DFT results

ilmenite-type manganese titanate by HSE -> computed E_g (direct) 3.191 eV, maximum local spin moment 4.493 μ_B [expt.: ordered moment = 4.55 μB (for Mn, at 4.2 K, by neutron diffraction)]
rhombohedral LaY3O6 [R3], (0001)-plane biaxial strain: +1.2% by HSE06@PBE -> computed E_g (direct) 6.010 eV